{"formula": "tetragonal potassium bromoplatinate", "sg": "P4/mnc", "case": "+2.25% biaxial strain parallel to (001)", "xc": "r²SCAN", "calculated Eg (direct) [eV]": 1.549}
{"formula": "orthorhombic TiMnFePt", "sg": "Pmmm", "case": "uniaxially strained by +2.4% along [001], zero transverse strain", "xc": "GGA-PBEsol", "mean nearest-neighbor separation [Å]": 2.595, "minimum distance from Fe to its nearest neighbors [Å]": 2.595, "distance from iron to the furthest atom in its first coordination sphere [Å]": 2.821}
{"formula": "tetragonal PrMo2Si2C", "sg": "P4/mmm", "case": "-1.5% biaxial strain parallel to (001)", "xc": "r²SCAN", "volume [Å^3/atom]": 15.9, "observed": "unstrained PrMo2Si2C (P4/mmm): volume = 16.01 Å³/atom (295 K, diffraction)"}
{"formula": "tetragonal distrontium stannate", "sg": "P4_2/ncm", "case": "+1% [001] uniaxial strain", "xc": "BEEF-vdW", "strong optical absorption onset E_onset at 10 μm⁻¹ [eV]": 3.736, "spectral reflectance at 589 nm [%]": 12.21, "refractive index n (λ = 589 nm)": 2.074, "absorption index k at 589 nm": 0.000, "refractive index n (λ = 193 nm)": 2.206, "absorption index k at 193 nm": 0.899}
{"formula": "trigonal Li2Nb2Se3S", "sg": "P3m1", "xc": "r²SCAN", "me* [m0]": 0.56}
{"formula": "Zn2Cd3S3Se2", "sg": "R3m", "xc": "PET-OMat-S (machine-learned potential)", "remark": "without LO-TO splitting", "maximum zone-center phonon frequency (no LO-TO splitting) [cm⁻¹]": 304}
{"formula": "orthorhombic Cu2SnSiP4", "sg": "Fmm2", "xc": "r²SCAN", "DOS near EF (about ±0.4 eV) [states/eV per atom]": 0.379, "configurational energy (I-4 ordering taken as zero) [meV atom⁻¹]": -8.732}
{"formula": "orthorhombic Pt3GeS4", "sg": "Pmm2", "xc": "HISS", "remark": "doubtful: it relaxed to a cell whose proportions differ from the given one's by over 8%", "calculated energy band gap [eV]": 0.00}
{"formula": "orthorhombic ZnBi2O6", "sg": "Pnnm", "xc": "GGA-PBEsol", "remark": "doubtful: the gap is so narrow that the bands may be inverted", "me* [m0]": 1.73}
{"formula": "monoclinic Cu4Zn2SiGeS8", "sg": "C2", "case": "+1% [010] uniaxial strain", "xc": "BEEF-vdW", "harmonic mean of the directional hole effective masses [m0]": 0.750}
{"formula": "orthorhombic Fe3Al5", "sg": "Cmmm", "xc": "GGA-PBEsol", "mass density [g/cm³]": 5.062, "mean nearest-neighbor separation [Å]": 2.478, "lattice parameter a [Å]": 6.679, "b lattice parameter [Å]": 7.541, "c-axis length [Å]": 3.940, "mean bond length between the Fe site and its 12 nearest neighbours [Å]": 2.625}
{"formula": "monoclinic Pt3Ni5Ge3Si5", "sg": "Cm", "xc": "LDA", "remark": "doubtful: it includes the strain energy of another functional's geometry", "heat of formation [eV atom⁻¹]": -0.56}
{"formula": "monoclinic V10Ru", "sg": "C2/m", "xc": "r²SCAN", "minimum distance from V to its nearest neighbors [Å]": 2.491, "distance from vanadium to the furthest atom in its first coordination sphere [Å]": 2.616}
{"formula": "Gd2B3C2", "sg": "Cmmm", "xc": "r²SCAN-L", "DOS near EF (about ±0.2 eV) [states/eV per atom]": 0.302, "spin polarization near EF [%]": 0.89, "maximum local spin moment [μB]": 6.773}
{"formula": "orthorhombic Ni5Cu2", "sg": "Immm", "xc": "GGA-PBEsol", "volume [Å^3/atom]": 10.6}
{"formula": "Mo2WPt6Cu3", "sg": "Cmmm", "case": "-2% biaxial strain in the (001) plane", "xc": "GGA-PBEsol", "DOS near EF (about ±0.4 eV) [states/eV per atom]": 0.533, "total energy per atom referenced to zero strain [meV atom⁻¹]": 13.79, "mean in-plane normal stress in the tension-positive convention [GPa]": -8.271}
{"formula": "1T-NbS2", "sg": "P-3m1", "case": "at 2 GPa", "xc": "r²SCAN+D3(BJ)", "DOS near EF (about ±0.2 eV) [states/eV per atom]": 0.580, "Fermi velocity averaged over the Fermi surface [10⁵ m/s]": 4.643}
{"formula": "monoclinic GeAl2S4", "sg": "C2/m", "xc": "PET-MAD-S 1.6 (machine-learned potential)", "heat of formation [eV atom⁻¹]": -0.92}
{"formula": "orthorhombic Hf2Ti2PdCu", "sg": "Cmmm", "case": "-2.4% biaxial strain parallel to (001)", "xc": "r²SCAN", "DOS near EF (about ±0.2 eV) [states/eV per atom]": 0.619, "total energy per atom referenced to zero strain [meV atom⁻¹]": 11.62, "mean in-plane normal stress in the tension-positive convention [GPa]": -4.460}
{"formula": "rhombohedral FeCu2Al4", "sg": "R-3m", "xc": "r²SCAN", "volume [Å^3/atom]": 13.5}
{"formula": "Ge3Si2C", "sg": "P3m1", "case": "+1.5% uniaxial strain along [0001]", "xc": "r²SCAN", "DOS near EF (about ±0.4 eV) [states/eV per atom]": 0.119, "total energy per atom referenced to zero strain [meV atom⁻¹]": 2.970, "uniaxial tensile stress (negative in compression) [GPa]": 3.502}
{"formula": "hexagonal NbRh3", "sg": "P6_3/mmc", "xc": "r²SCAN", "lattice parameter a [Å]": 5.501, "c-axis length [Å]": 4.412, "mass density [g/cm³]": 11.54, "mean nearest-neighbor separation [Å]": 2.711}
{"formula": "tetragonal Cu4S3", "sg": "I4_1/amd", "xc": "GGA-PBEsol", "remark": "doubtful: the average over energy may be far from the value at the Fermi level itself, and can even change the other way", "DOS near EF (about ±0.4 eV) [states/eV per atom]": 0.404}
{"formula": "CrNiF6", "sg": "R-3", "case": "-2% biaxial strain in the (0001) plane", "xc": "GGA-PBEsol", "volume [Å^3/atom]": 11.0}
{"formula": "trigonal HfRh2P2", "sg": "P-3m1", "case": "at the lattice parameters of HfCo2P2", "xc": "r²SCAN+rVV10", "calculated energy band gap [eV]": 0.00}
{"formula": "orthorhombic ordered Sn0.3Ge0.4Si0.3", "sg": "Imm2", "xc": "SevenNet-0 (machine-learned potential)", "remark": "without LO-TO splitting", "maximum zone-center phonon frequency (no LO-TO splitting) [cm⁻¹]": 343}
{"formula": "Ru2PtPdNi4", "sg": "Pmm2", "xc": "r²SCAN", "mass density [g/cm³]": 12.25, "mean nearest-neighbor separation [Å]": 2.537, "lattice parameter a [Å]": 3.682, "b lattice parameter [Å]": 3.745, "c-axis length [Å]": 7.256, "mean bond length between the Ru site and its 12 nearest neighbours [Å]": 2.607}
{"formula": "tetragonal HfZn", "sg": "P4/nmm", "xc": "HSE06", "remark": "doubtful: it includes the strain energy of another functional's geometry", "heat of formation [eV atom⁻¹]": -0.14}
{"formula": "magnesium metasilicate post-perovskite", "case": "-1% biaxial strain parallel to (001)", "xc": "rigid-ion Morse (force field)", "total energy per atom referenced to zero strain [meV atom⁻¹]": 2.189, "mean in-plane normal stress in the tension-positive convention [GPa]": -4.161}
{"formula": "Ca3ZnO", "sg": "Pm-3m", "xc": "GGA-PBEsol", "calculated energy band gap [eV]": 0.00}
{"formula": "tetragonal MnFe2Pt2Ni", "sg": "P4/mmm", "xc": "AM05", "remark": "not the ground state", "DOS near EF (about ±0.2 eV) [states/eV per atom]": 0.915, "spin polarization near EF [%]": -38.67, "maximum local spin moment [μB]": 3.477}
{"formula": "monoclinic Ni2AgAl5", "sg": "P2", "xc": "EAM (force field)", "volume [Å^3/atom]": 15.5}